Calculated properties

When Sr2RuMnO6 (space group #124) is calculated with mBEEF (remark: doubtful: it includes the strain energy of another functional's geometry), the formation energy per atom is -2.3 eV/atom.
When K2NiF4-type La2NiO4 is calculated with PBEsol, the average volume per atom is 13 A^3/atom. Experimentally, it has a volume of 13.61 Å³/atom (diffraction).
We ran EAM (force field) on Co2Ag2Cu (space group I4mm) and found that its bulk modulus is 127 GPa.
When Zn8Ge (space group #139) is calculated with HSE06, the formation energy per atom is 0.1 eV/atom.
We ran r2SCAN+D3(BJ) on CH4N2S (space group #113) and found that its hole eff. mass (directional harmonic avg.) is 2.242 m_0.
We ran WC on SrCuCrS3 (space group #11) (↑↑↓↓ spin order) and found that its largest atomic spin magnetic moment is 2.533 μ_B and its energy relative to the ferromagnetically initialized state is 38.83 meV per Cr atom.
When Ba2IrPdO6 (space group Fm-3m) is calculated with r2SCAN, the average volume per atom is 14 A^3/atom.
When C8H4Cr2S8P2 (space group #64) is calculated with r2SCAN+rVV10, the hole eff. mass (directional harmonic avg.) is 1.290 m_0.